{"compound": "Pb2ZrSnO6", "space_group": "R3m", "system": "under 7.5 GPa", "method": "rev-vdW-DF2", "theoretical smallest direct gap [eV]": 2.995}
{"compound": "B6N5As", "space_group": "Cm", "method": "GFN1-xTB (tight binding)", "remark": "without LO-TO splitting", "highest zone-center phonon [cm⁻¹]": 1071}
{"compound": "BaFe2HfO6", "space_group": "P4/mmm", "method": "DFT-PBEsol", "density [g/cm³]": 8.234, "mean distance to the nearest neighbour [Å]": 2.012, "lattice constant a [Å]": 3.756, "lattice constant c [Å]": 7.484, "mean distance from the Fe site to its 6 nearest neighbours [Å]": 1.896}
{"compound": "GaAlN2", "space_group": "P3m1", "method": "HSE03", "theoretical smallest direct gap [eV]": 3.868}
{"compound": "Mn2SbPO6", "space_group": "Cmcm", "method": "DFT-r2SCAN", "magnetic moment [μB per atom]": 0.0}
{"compound": "CsLaNb2O7", "space_group": "P4/mmm", "method": "DFT-PBEsol", "volume [Å³ per atom]": 15, "observed": "volume = 15.49 Å³/atom (296 K, diffraction)"}
{"compound": "Sn3HfF10", "space_group": "Pmmm", "method": "AM05", "volume [Å³ per atom]": 13}
{"compound": "HfZr3O8", "space_group": "C222", "system": "-1.5% isotropic strain within the (100) plane", "method": "DFT-PBE", "energy relative to the unstrained cell [meV/atom]": 3.409, "mean in-plane stress, positive in tension [GPa]": -2.511}
{"compound": "MgCd3F8", "space_group": "Immm", "method": "DFT-PBE", "electron effective mass [electron masses]": 0.47}
{"compound": "La2PbZrO6", "space_group": "R32", "method": "DFT-PBE", "remark": "doubtful: it includes the strain energy of another functional's geometry", "formation energy [eV per atom]": -2.6}
{"compound": "Cd3PBi", "space_group": "Cmme", "method": "DFT-r2SCAN", "remark": "doubtful", "density of states within about 0.2 eV of the Fermi level [states/eV per atom]": 0.286}
{"compound": "Zn4SnGeSi2N8", "space_group": "P1", "method": "PBE+D3", "theoretical band gap [eV]": 2.1}